DFT results

crystal  space group  case  method  volume [Å³/atom]  experimental value
SnTi2Sr3O9  P4/mmm  uniaxial strain ε = -2.4% along [001]  MACE-MPA-0 (machine-learned potential)  12.6  -
BiO2  P42/mnm  +3.6% uniaxial strain along [001]  PBEsol  15.5  unstrained BiO2 (P21/m): volume 23.80 Å³/atom (298 K, diffraction)